DFT results

Cr3Se4 (No. 148), keeping the Mo3Se4 lattice by r2SCAN → mean distance to the nearest neighbour 2.419 Å, mean distance from the Cr site to its 9 nearest neighbours 2.496 Å
Pt9AlSn2 (No. 123) by PBEsol → volume 15.6 Å³/atom
Zr4PSe5 (No. 12), (001) biaxial strain, ε∥ = +2.4%, ε⊥ = 0 by r2SCAN → computed band gap 0.00 eV
ordered Mg0.5Cd0.5S (No. 115) by MS0 → hole mass (harmonic mean over directions) 0.641 m_e
ScTaCoSi2 (No. 12), under 2 GPa by BEEF-vdW → density of states within about 0.2 eV of the Fermi level 0.664 states/eV per atom
MoFeIr2 (Pmmm) by PBEsol (remark: not the ground state) → Poisson's ratio (Hill average) 0.269, longitudinal speed of sound in a polycrystal 5.665 km/s, transverse speed of sound in a polycrystal 3.183 km/s, elastic Debye temperature 441.1 K
MgHfRh4Zn2 (No. 123) by LDA (remark: doubtful: it includes the strain energy of another functional's geometry) → formation energy -0.66 eV/atom
SnZn6S7 (No. 160) by HSE06 → onset of strong absorption (10 per μm) 3.535 eV, reflectance at 589 nm 19.37 %, refractive index at 589 nm 2.572, extinction coefficient at 589 nm 0.034, refractive index at 193 nm 2.990, extinction coefficient at 193 nm 1.305
gray As (R-3m), at 1 GPa by rev-vdW-DF2 → computed band gap 0.00 eV; vs measured: As (amorphous) at ambient pressure: band gap 1.18 eV (300 K)
zirconium triselenide (No. 11) by r2SCAN-L → onset of strong absorption (10 per μm) 1.592 eV, reflectance at 589 nm 33.18 %, refractive index at 589 nm 3.582, extinction coefficient at 589 nm 0.668, refractive index at 193 nm 1.268, extinction coefficient at 193 nm 2.163
PdNiSn (P4/nmm) by SOGGA → formation energy -0.38 eV/atom
CoNi3Si2 (No. 187) by TM (remark: doubtful: it includes the strain energy of another functional's geometry) → formation energy -0.57 eV/atom
SRO (No. 194) by r2SCAN → density of states within about 0.4 eV of the Fermi level 0.619 states/eV per atom
Li5MnPt6 (Immm), spins alternating (110) planes by PBEsol → density of states within about 0.4 eV of the Fermi level 0.474 states/eV per atom, largest spin moment on one atom 3.411 μB, energy relative to the ferromagnetic start -6.81 meV per Mn atom
Lu8O8H7F (No. 160), under 20 GPa by PBEsol → mean electron effective mass 0.81 m_e
PtSeO4 (No. 63), under 5 GPa by HSE06 → computed smallest direct gap 1.875 eV, hole mass (harmonic mean over directions) 2.972 m_e
ordered W0.75Mo0.25Mn2 (No. 156) by MACE-MPA-0 (machine-learned potential) → shear modulus (Hill average) 92.80 GPa, Young's modulus (Hill average) 244.0 GPa, elastic constant C11 343.6 GPa, elastic constant C12 154.6 GPa, elastic constant C13 158.2 GPa, elastic constant C33 347.1 GPa
ScCoC2 (No. 129) by revTPSS (remark: doubtful: it includes the strain energy of another functional's geometry) → formation energy -0.44 eV/atom
TiAgAl (No. 194) by EAM (force field) → elastic constant C44 12.77 GPa, Poisson's ratio (Hill average) 0.383, longitudinal speed of sound in a polycrystal 4.821 km/s, transverse speed of sound in a polycrystal 2.103 km/s, elastic Debye temperature 269.8 K
BaMg2Si2O7 (C2/c) by PET-MAD-S 1.6 (machine-learned potential) → volume 13.2 Å³/atom; vs measured: volume 13.19 Å³/atom (diffraction)
KCoBr3 (No. 194), FM ordering by LDA → density of states within about 0.2 eV of the Fermi level 0.993 states/eV per atom, spin polarisation near the Fermi level -94.92 %, largest spin moment on one atom 2.403 μB
copper germanium sulfide (No. 44) by PBEsol → volume 18.1 Å³/atom
HfZrV6Ge4 (No. 38), biaxially strained by +2.4% in the (001) plane by r2SCAN → longest distance from V to its first shell of neighbours 3.406 Å, strain normal to the (001) plane -1.516 %
BaZrSe3 (I4/mcm) by HSE06 → computed band gap 1.37 eV